Computed values

Pb3GeSe4 (P4/mmm) was studied in LDA (remark: doubtful: the gap is so narrow that the bands may be crossed or inverted), where its computed band gap equals 0.04 eV.
Ga4P3As (R3m) was studied in HSE06, where its computed band gap equals 2.03 eV. Experiment gives GaP0.75As0.25 (alloy, F-43m) a band gap of 2.12 eV (300 K, indirect, single-crystal epitaxial film, optical measurement).
Within MN15-L, rock-salt BaO (Fm-3m) (at 4 GPa) is found to have a computed band gap of 1.83 eV. In experiments on BaO (Fm-3m) at ambient pressure, the band gap is 4.2 eV (single crystal).
Within evGW@r²SCAN, HfSi5C6 (R3) ((0001) plane strained biaxially by +3%) is found to have a computed band gap of 2.21 eV.
Na2Te5 (C2/m) was studied in HSE06, where its computed band gap equals 0.48 eV.
Within HSE06+D3, RuO4 (I-42m) (external pressure of 1.5 GPa) is found to have a computed band gap of 3.60 eV.
Within MS0, Mg2Sc6O (Fm-3m) is found to have a computed band gap of 0.00 eV.
KLaS2 (R-3m) (uniaxially strained by -3% along [1-100]) was studied in DD-RSH-CAM+SOC, where its computed band gap equals 4.05 eV. When KLaS2 (R-3m) is measured, the band gap is 3.82 eV (doped, band edge in photoluminescence excitation).